Computed values

Crystal; Symmetry; Theory; Bulk modulus B [GPa]; expt.
ThZnGe2; I4/mmm; r2SCAN+rVV10; 99; -
Mg2V3O8; C2/m; r2SCAN+U; 148; -
AgSn4Se8; R-3m; r2SCAN+rVV10; 40; -
YNi4Ge2; P42/mnm; r2SCAN; 155; -
InGaN2; I-42d; r2SCAN; 166; -
Ca2Bi10O17; P1; r2SCAN+rVV10; 41; -
Zn3In2Te6; C2; r2SCAN+rVV10; 37; -
V5Ge; P42/mmc; r2SCAN; 192; -
Na2Ti2As2O; I4/mmm; r2SCAN; 67; -
KBePO4; Pna21; r2SCAN; 62; -
V6Fe7; R-3m; r2SCAN; 155; -
TiNbAlC; P-3m1; r2SCAN; 166; TiNbAlC (alloy, P63/mmc): bulk modulus 183 GPa (synchrotron XRD in diamond anvil cell)
CdIn2SiAs4; I-42m; r2SCAN+rVV10; 65; -
LiHfSe2; P-3m1; r2SCAN+rVV10; 61; -
CaVO2; R-3m; r2SCAN; 151; -
A-site-ordered perovskite LaCu3Ru4O12; -; r2SCAN; 234; -
CuGaO3; C2/m; r2SCAN+U; 99; -
In3AlP4; P-43m; r2SCAN; 74; -
Mg2Ga2Te2S3; P-3m1; r2SCAN+rVV10; 37; -
Sr4ZrN4; P-1; r2SCAN+rVV10; 76; -
V8O; P42/mnm; r2SCAN; 211; -
Sr3Pt4Cd7; Immm; r2SCAN; 59; -
RbAgGeF6; P312; r2SCAN+rVV10; 28; -
stannite Cu2CdSiTe4; I-42m; r2SCAN+rVV10; 57; -
YRhO3; Pnma; r2SCAN; 206; -
Cs2MgSnTe4; I-42m; r2SCAN; 16; -
Pb2Sb2O7; Ima2; r2SCAN; 127; -
h-Fe3O4; Cmcm; r2SCAN+U; 197; Fe3O4 (magnetite): bulk modulus 184 GPa (single crystal, mean of several literature measurements, single-crystal XRD compression)
Pt3Te2; R32; r2SCAN; 118; -
La2N2S; C2/m; r2SCAN; 94; -
Hf2Bi; C2/m; r2SCAN+rVV10; 107; -
CrO(PO4); Pnma; r2SCAN+rVV10; 50; -